Compound & Space group & Functional & Volume [Å³/atom] & measured \\
\hline
avogadrite (KBF$_4$) & - & HSE06 hybrid DFT & 14 & volume = 13.90 Å³/atom (diffraction) \\
Ga2SeS & Cm & PET-MAD-S 1.6+D3(BJ) (machine-learned potential) & 23 & - \\
ordered ZrIBr$_{0.5}$Cl$_{0.5}$ & P1, triclinic & rVV10 & 30 & - \\
FeCoPt6Cu8 & P-1 & DFT (PBEsol) & 13 & - \\